Sr3GeTe in P3m1 by GGA-PBEsol (remark: doubtful) → directionally averaged hole effective mass (harmonic mean) 0.579 m_0
NiO in P4_2/mmc by SevenNet-0 (machine-learned potential) (remark: without LO-TO splitting) → ω_max(Γ) 370 cm^-1; vs experiment: NiO (R-3m): highest zone-centre phonon 398.6 cm⁻¹ (295 K, infrared reflectivity)
GaPtOsMn in F-43m by PET-OMat-S (machine-learned potential) (remark: not the ground state) → bulk modulus B 202 GPa
B2 MnNi by GGA-PBEsol → magnetic moment per atom 2.1 Bohr magnetons per atom